Computed values

compound; symmetry; functional; cell parameter a [angstrom]; lattice constant b [angstrom]; cell length c [angstrom]; mass per unit volume [g/cm3]; average nearest-neighbor distance [angstrom]; shortest O–X distance (X in the first shell) [angstrom]; lab value
C22H19NOSe; P1, #1; r²SCAN+D3(BJ); 6.869; 7.769; 9.129; 1.483; 1.139; 1.225; a = 6.916, b = 7.839, c = 9.235 Å (single crystal, 100 K, single-crystal X-ray diffraction, on the paper's own axes)